DFT results

## CrB-type YGe (space group Cmcm)
r2SCAN results
calculated density: 5.89 g/cm3
energy above the convex hull of competing phases: -34 meV atom⁻¹
D(E<sub>F</sub>): 0.44 per eV per atom

## chalcopyrite copper gallium telluride (101) (space group I-42d)
r2SCAN+rVV10 results
surface energy per unit area: 0.6 J m-2

## epsilon-Cu3Sn (space group Pmmn)
r2SCAN results
average volume per atom: 14 A^3/atom
expt.: volume 14.05 Å³/atom (diffraction)

## Bi<sub>2</sub>Sn<sub>3</sub>Se<sub>6</sub> (space group C2/m), spin polarisation off
optB86b-vdW results
formation energy per atom: -0.4 eV/atom

## ordered CuAlSe<sub>0.5</sub>S<sub>1.5</sub> (space group C2)
HSE06 results
computed smallest direct band-gap energy E<sub>g</sub>,dir: 2.85 eV
computed E<sub>gap</sub> with SO coupling: 2.85 eV

## K<sub>2</sub>BaF<sub>4</sub> (100) (space group I4<sub>1</sub>/amd)
r2SCAN results
ionization potential: 6.2 eV

## Ca<sub>2</sub>SbH (space group Cmcm)
r2SCAN results
calculated density: 3.50 g/cm3
energy above the convex hull of competing phases: 22 meV atom⁻¹
energy of cohesion: 3.31 eV/atom

## In<sub>2</sub>GeTe (space group I-42d)
HSE06 results
B (HSE06): 42.8 GPa
shear modulus (HSE06): 22 GPa
HSE06 Young's modulus: 55 GPa

## chalcopyrite zinc silicon arsenide
r2SCAN results
formation energy per atom: -0.3 eV/atom
expt.: formation enthalpy -92.9 kJ/mol, or -0.241 eV/atom

## MnIr<sub>3</sub> (space group Pm-3m)
r2SCAN results
formation energy per atom: -0.2 eV/atom

## SrPd2In (space group Pnma), (201) surface
r2SCAN results
surface energy per unit area: 0.8 J m-2

## Ti<sub>3</sub>Sn<sub>7</sub>O<sub>20</sub> (space group Cmmm)
HSE06 results
HSE06 Young's modulus: 278 GPa
modulus of elasticity in shear: 108 GPa
bulk modulus B: 221 GPa
Debye characteristic temperature: 611.6 K

## Rb<sub>6</sub>Au<sub>2</sub>Se (0001) (space group R-3m)
r2SCAN+rVV10 results
vacuum work function: 2.2 eV

## wolframite-type scandium tantalate
r2SCAN, under hydrostatic pressure results
bulk modulus B under hydrostatic conditions: 189 GPa

## Sc<sub>2</sub>CdN (space group P6<sub>3</sub>/mmc)
r2SCAN results
average volume per atom: 17 A^3/atom

## Ni<sub>2</sub>MnGa (213) (space group I4/mmm)
r2SCAN results
vacuum work function: 4.4 eV

## BaAg<sub>2</sub>GeTe<sub>4</sub> (space group I222)
derived from the RPA on the volume (on r2SCAN's orbitals) results
mass density ρ within the random phase approximation (RPA): 6.039 g/cm3

## Li<sub>2</sub>FeF<sub>5</sub> (space group C2/c)
r2SCAN+U results
modulus of elasticity in shear: 29 GPa
elastic modulus (E): 75 GPa

## CaLaFeTaO6 (space group Pc)
r2SCAN+U results
average volume per atom: 13 A^3/atom

## LaPt<sub>4</sub>B (space group P6/mmm)
r2SCAN results
formation energy per atom: -0.9 eV/atom

## FeCoAl<sub>2</sub> (space group P4/mmm)
r2SCAN results
maximum local moment m<sub>max</sub>: 1.74 μ_B
spontaneous magnetization: 0.21 T
modulus of the electron spin polarization P(E<sub>F</sub>): 56 %

## layered hexagonal MgMoN<sub>2</sub>
r2SCANh results
computed smallest direct band-gap energy E<sub>g</sub>,dir: 2.35 eV
calculated density: 6.44 g/cm3
energy above the convex hull of competing phases: -228 meV atom⁻¹

## Mg<sub>4</sub>SiS<sub>6</sub> (11-1) (space group Cc)
r2SCAN results
surface energy per unit area: 0.5 J m-2

## zinc blende gallium nitride (space group F-43m)
r2SCAN+rVV10 results
calculated density: 6.15 g/cm3
energy above the convex hull of competing phases: 7 meV atom⁻¹
energy of cohesion: 4.62 eV/atom
expt.: density 6.08 g/cm³ (zincblende); GaN (wurtzite, P63mc): cohesive energy 4.53 eV per atom